Computed values

Crystal & Space group & System & Theory & Theoretical energy band gap [eV] & observed \\
\hline
AlSbAs$_{2}$ & Cm & - & HSE06 & 0.00 & - \\
Y$_{2}$ZrP$_{3}$ & I4/mmm & (001) biaxial strain, ε = -0.5% & r2SCAN+SOC & 0.00 & - \\
cadmium gallate (CdGa$_{2}$O$_{4}$) & P-42m & - & HSEsol & 3.02 & CdGa2O4 (Fd-3m): band gap = 3.5 eV (powder, diffuse reflectance) \\
Cr$_{7}$Ge & Pm-3 & (001)-plane biaxial strain: +1%, cell clamped out of plane & HISS & 0.00 & - \\
Ga$_{5}$AlN$_{5}$As & P3m1 & - & r2SCAN+rVV10 & 0.00 & - \\
Sn$_{3}$SiGe$_{4}$ & Cm & +1.5% [001] uniaxial strain & PBEsol & 0.00 & - \\
BaCdOSe & P63mc & +1.5% biaxial strain in the (0001) plane, other dimensions held & r2SCAN+D4 & 2.05 & - \\
HfSn$_{2}$Se$_{5}$Te & Cm & - & HSE06 & 0.00 & - \\
Ta$_{2}$Cu$_{2}$Si$_{2}$AsP & P4mm & fixed Zr$_{2}$Cu$_{2}$Si$_{2}$AsP cell & PBEsol & 0.00 & - \\
C6Br4O6Ru2 & C2/m & - & r2SCAN+rVV10 & 2.57 & - \\
Zn$_{2}$HgAsI$_{3}$ & Pm & (010) biaxial strain, ε = +1.6% & HSE06 & 1.56 & - \\
Sc$_{4}$SSe$_{3}$Te$_{2}$ & R3m & fixed In$_{4}$SSe$_{3}$Te$_{2}$ cell & HISS & 1.76 & - \\
ZrSHCl & R3m & +1.2% [1-100] uniaxial strain & r2SCAN+D3(BJ) & 2.39 & - \\
LiZrPtIn & F-43m & - & HSE06 & 1.44 & - \\
TiPdSi & P-62m & - & r2SCAN+rVV10 & 0.00 & - \\
CaIn$_{2}$S$_{3}$O & Cm & - & r2SCAN & 2.03 & - \\